First-principles data

According to PBE, a two-dimensional crystal of ordered Ge0.25Sn0.75O has a calculated Eg of 2.53 eV. At the PBEsol+D3 level, trigonal ordered Ga0.5Al0.5N (P3m1) (uniaxial strain ε = +1% along [1-100]) shows a calculated Eg of 2.57 eV. At the LDA level, monoclinic ordered GeS0.25Se0.75 (Pm) (uniaxial strain ε = +1% along [001]) shows a calculated Eg of 0.64 eV. In the lab, GeS0.25Se0.75 (alloy, Pnma) shows a band gap of 1.27 eV (nanostructure, diffuse reflectance). According to PBE, trigonal RuIr2 (P-3m1) has a calculated Eg of 0.00 eV. According to PBEsol, CdCuAl2 (P-3m1) has a calculated Eg of 0.00 eV. At the PBEsol level, zincblende BeSe (uniaxial strain ε = -1.2% along [111]) shows a calculated Eg of 2.36 eV. Measurements on unstrained BeSe (adamantine, F-43m) find a band gap of 4.3 eV (300 K). At the PBEsol level, Sc2AlN3 (Immm) (-0.5% biaxial strain in the (001) plane) shows a calculated Eg of 0.37 eV. At the r2SCAN0 level, trigonal YScAlN3 (P3m1) ((0001) biaxial strain, ε = +1%) shows a calculated Eg of 2.35 eV. According to HSE06, Pb8S7Se (P2/m) (-0.75% biaxial strain in the (001) plane) has a calculated Eg of 0.78 eV. At the PBE+D3(BJ) level, VSn4S9Se (P3m1) (-2.4% biaxial strain in the (0001) plane) shows a calculated Eg of 0.00 eV. According to WC, cubic Tl2AgAsI6 (Fm-3m) (pressurized to 2 GPa) (remark: doubtful: the gap is so narrow that the bands may be crossed or inverted) has a calculated Eg of 0.06 eV. At the PBEsol level, monoclinic ordered Ge0.25Si0.75O2 (C2) (uniaxial strain ε = +0.8% along [010]) shows a calculated Eg of 4.59 eV.